Simulation summary

crystal; space group; system; method; calculated electronic band gap [eV]; expt.
In3Ga5Se5S3; P3m1; -; MGGAC; 1.80; -
rhombohedral AuScS2; No. 160; -; HSE06 hybrid DFT; 1.46; -
ZnAl2Se4; P-42m; -0.75% uniaxial strain along [110]; HISS; 3.57; unstrained ZnAl2Se4 (I-4): band gap 3.52 eV (13 K, optical energy gap)
monoclinic SnThLi2Se4; No. 10; (001)-plane biaxial strain: -3%; DD-r2SCANH; 1.30; -
orthorhombic AlHf3N2; No. 71; -; optB88-vdW; 0.00; -
W3Mo5; P-4m2; -; HISS; 0.00; -
trigonal ZnPbMgSe3; No. 156; -; HSE06 hybrid DFT; 1.77; -
tetragonal scandium tantalate; No. 119; -0.75% [001] uniaxial strain; SCAN; 3.16; -
monoclinic Al2Te3Se2; No. 8; -; r2SCAN+D4; 1.33; -
cubic germanium tetrafluoride; No. 217; 1 GPa; DD-RSH-CAM; 13.53; -
trigonal ordered Mg0.25Cd0.75S0.75Se0.25; No. 156; under biaxial strain of +2.4% in the (0001) plane, other dimensions fixed; r2SCAN+D4; 1.51; -
monoclinic MoGeO2; No. 12; with the lattice vectors of MoSnO2; rVV10; 0.00; -
orthorhombic ordered Ba2Zn0.5Cd0.5; No. 65; (001)-plane biaxial strain: -1.5%; HSE06 hybrid DFT; 0.00; -
famatinite-type In0.75Ga0.25As; No. 121; -; HSEsol+SOC; 0.28; In0.75Ga0.25As (alloy, F-43m): band gap 0.57 eV (12 K, band-to-band photoluminescence peak)
orthorhombic ordered In0.4Al0.6As; No. 44; -; HSE06 hybrid DFT; 1.75; -
rhombohedral Ga7N2P5; No. 160; -; OFR2; 0.00; -